{"compound": "hexagonal WVS4", "space_group": "P-6m2", "system": "+1% axial strain in the [1-100] direction", "method": "PBE+D3(BJ)", "volume [Å3/atom]": 17.0}
{"compound": "orthorhombic Ir5Ni3Ge4", "space_group": "Pmm2", "system": "under 6 GPa", "method": "SevenNet-0 (machine-learned potential)", "remark": "doubtful: it relaxed to a cell whose proportions differ from the given one's by over 8%", "volume [Å3/atom]": 13.5}
{"compound": "δ-TaN", "space_group": "Fm-3m", "method": "GGA-PBEsol", "volume [Å3/atom]": 10.5, "lab value": "TaN (P6/mmm): volume 11.31 Å³/atom (diffraction)"}
{"compound": "orthorhombic Ba2CuCrF8", "space_group": "Fmmm", "system": "(100) plane strained biaxially by -0.75%", "method": "PET-OMat-S (machine-learned potential)", "volume [Å3/atom]": 17.3}
{"compound": "Ge3N4", "space_group": "P31c", "method": "GGA-PBEsol", "volume [Å3/atom]": 12.4}
{"compound": "2H-GaP", "system": "(0001) plane strained biaxially by +0.75%", "method": "PET-OMAD-S (machine-learned potential)", "volume [Å3/atom]": 20.3, "lab value": "unstrained GaP (F-43m): volume 20.24 Å³/atom (diffraction)"}
{"compound": "rhombohedral ordered Mg0.5Zn0.5O", "space_group": "R3m", "system": "under 6 GPa", "method": "rigid-ion Morse (force field)", "volume [Å3/atom]": 11.4}
{"compound": "orthorhombic ordered Ni2Ge0.75Si0.25", "space_group": "Pmm2", "method": "r²SCAN", "volume [Å3/atom]": 11.3}
{"compound": "SrMnO3", "space_group": "C2221", "method": "SevenNet-0 (machine-learned potential)", "remark": "not the ground state", "volume [Å3/atom]": 12.3, "lab value": "SrMnO3 (P63/mmc): volume 11.64 Å³/atom (diffraction)"}
{"compound": "orthorhombic V3Co2Ni2C7", "space_group": "Cmcm", "method": "GGA-PBE", "volume [Å3/atom]": 8.5}
{"compound": "trigonal In2GaP2As", "space_group": "P3m1", "method": "PBE+D3(BJ)", "volume [Å3/atom]": 24.7}
{"compound": "monoclinic BaTiO3", "space_group": "Pm", "system": "(001) plane strained biaxially by +1%", "method": "CHGNet 0.3.0 (machine-learned potential)", "volume [Å3/atom]": 13.5, "lab value": "unstrained BaTiO3 (R3m): volume 12.84 Å³/atom (diffraction)"}
{"compound": "monoclinic Pb3ZrTi2O9", "space_group": "Pm", "system": "(001) plane strained biaxially by +1.2%", "method": "MACE-MPA-0+D3(BJ) (machine-learned potential)", "volume [Å3/atom]": 13.8}
{"compound": "Bi2Ru2O7 pyrochlore", "system": "(110) plane strained biaxially by -0.5%", "method": "DFT-LDA", "volume [Å3/atom]": 11.8}
{"compound": "hexagonal HgS", "space_group": "P63mc", "method": "optB88-vdW", "volume [Å3/atom]": 27.3, "lab value": "HgS (F-43m): volume 25.05 Å³/atom (diffraction)"}
{"compound": "Mg2Zn5O7", "space_group": "Cm", "system": "+1.2% biaxial strain in the (001) plane", "method": "rigid-ion Morse (force field)", "volume [Å3/atom]": 11.9}
{"compound": "rhombohedral YSc3Al3N7", "space_group": "R3m", "method": "GGA-PBEsol", "volume [Å3/atom]": 10.4}
{"compound": "tetragonal WNbCo6", "space_group": "P4/mmm", "method": "r²SCAN", "volume [Å3/atom]": 11.5}
{"compound": "rhombohedral ordered Sc0.2Ga0.4Al0.4N", "space_group": "R3m", "system": "under 10 GPa", "method": "PET-OMAD-S (machine-learned potential)", "volume [Å3/atom]": 11.0}
{"compound": "monoclinic KCrP2O7", "space_group": "C2", "method": "GGA-PBEsol", "volume [Å3/atom]": 14.9}
{"compound": "zircon-type YPO4", "method": "MACE-MPA-0 (machine-learned potential)", "volume [Å3/atom]": 12.4, "lab value": "volume 11.94 Å³/atom (diffraction)"}
{"compound": "rhombohedral CdGeN2", "space_group": "R3m", "system": "under 12 GPa", "method": "PET-OMat-S (machine-learned potential)", "volume [Å3/atom]": 12.8}
{"compound": "tetragonal PbSn4Te5", "space_group": "I4/mmm", "system": "(100) plane strained biaxially by +3%", "method": "GGA-PBEsol", "volume [Å3/atom]": 32.9}
{"compound": "rhombohedral ordered LuGa0.5Al0.5O3", "space_group": "R3", "method": "GGA-PBE", "volume [Å3/atom]": 11.2}